Calculated properties

Y2Pt9Sn (space group P4/mmm) was studied in r2SCAN, where its V/N equals 16.9 Å^3/atom.

(C4H6O2N2)(C4H4O4) (space group P-1) was studied in r²SCAN+rVV10, where its V/N equals 8.6 Å^3/atom. Experiment gives it a volume of 9.12 Å³/atom (90 K, diffraction).

the calcium manganese selenide Ca2MnSe3 (space group Cmcm) was studied in r²SCAN+rVV10, where its V/N equals 25.0 Å^3/atom.

Gd4Se3S4 (space group C2/m) was studied in r²SCAN+rVV10, where its V/N equals 26.1 Å^3/atom.

Within r²SCAN+U, the gadolinium yttrium iron oxide Gd3YFe4O12 (space group Pm) is found to have a V/N of 11.5 Å^3/atom.

Within r²SCAN+U+rVV10, the radium cobalt chloride RaCoCl4 (space group I41/amd) is found to have a V/N of 33.1 Å^3/atom.

La5Al2Bi (space group I4/mcm) was studied in r2SCAN, where its V/N equals 32.3 Å^3/atom.

Rb2AmTe3O12 (space group R-3m) was studied in r2SCAN, where its V/N equals 16.1 Å^3/atom.

Within r2SCAN, Li3NpSb2Se6 (space group C2/m) is found to have a V/N of 23.8 Å^3/atom.

Within r2SCAN, CeNi2Zn (space group P63/mmc) is found to have a V/N of 15.4 Å^3/atom. In experiments on it, the volume is 15.09 Å³/atom (293 K, diffraction).

Within r2SCAN, CeMg12 (space group I4/mmm) is found to have a V/N of 24.1 Å^3/atom.

Within r2SCAN, the Sc-Cr-Pd compound Sc2CrPd9 (space group P4/mmm) is found to have a V/N of 15.4 Å^3/atom.

Within r2SCAN, the strontium aluminum fluoride SrAlF6 (space group Fm-3m) is found to have a V/N of 18.6 Å^3/atom.

Within r2SCAN, the vanadium chromium ruthenium silicide VCrRuSi (space group F-43m) is found to have a V/N of 12.5 Å^3/atom.

C11H10N2O (space group Cc) was studied in r²SCAN+rVV10, where its V/N equals 8.6 Å^3/atom. When C11H10N2O (Cc) is measured, the volume is 9.09 Å³/atom (273 K, diffraction).

Within r²SCAN+rVV10, RbMg4AsP2 (space group P4/mmm) is found to have a V/N of 24.7 Å^3/atom.

Within r2SCAN, the vanadium manganese boride V2MnB2 (space group P4/mbm) is found to have a V/N of 9.2 Å^3/atom.

Sc2HfTi3N6 (space group C2/m) was studied in r2SCAN, where its V/N equals 10.4 Å^3/atom.

the Sc-Au-Al compound Sc2Au3Al5 (space group Cmc21) was studied in r2SCAN, where its V/N equals 17.7 Å^3/atom.

Within r2SCAN, CrCoAs (space group P-62m) is found to have a V/N of 13.3 Å^3/atom.

Within r2SCAN, the silver copper manganese selenide AgCu2MnSe4 (space group I-42m) is found to have a V/N of 22.3 Å^3/atom.

the Hf-Co-In compound Hf3CoIn (space group P21/m) was studied in r2SCAN, where its V/N equals 19.9 Å^3/atom.

Within r2SCAN, MgRh6GeAs3 (space group P-6m2) is found to have a V/N of 15.1 Å^3/atom.

Within r²SCAN+rVV10, IrIn6Sb2 (space group P-62m) is found to have a V/N of 24.4 Å^3/atom.

C17H19NO2 (space group P21) was studied in r²SCAN+rVV10, where its V/N equals 8.3 Å^3/atom.

Within r²SCAN+rVV10, Cs3Ca2Br4Cl3 (space group Immm) is found to have a V/N of 36.0 Å^3/atom.

Within r2SCAN, the magnesium gallium silicide Mg8Ga2Si (space group C2/m) is found to have a V/N of 20.3 Å^3/atom.

Within r²SCAN+rVV10, Pb3Bi2Se6 (space group R-3m) is found to have a V/N of 28.9 Å^3/atom.

the lanthanum iridium selenide La6IrSe5 (space group C2/m) was studied in r²SCAN+rVV10, where its V/N equals 28.3 Å^3/atom.

Within r2SCAN, Ta8WMo2 (space group C2/m) is found to have a V/N of 17.3 Å^3/atom.

Within r2SCAN, MnRh12Ir3 (space group P4/mmm) is found to have a V/N of 13.8 Å^3/atom.

Within r²SCAN+rVV10, C12H10Cl2CsN2O4 (space group P-1) is found to have a V/N of 11.9 Å^3/atom.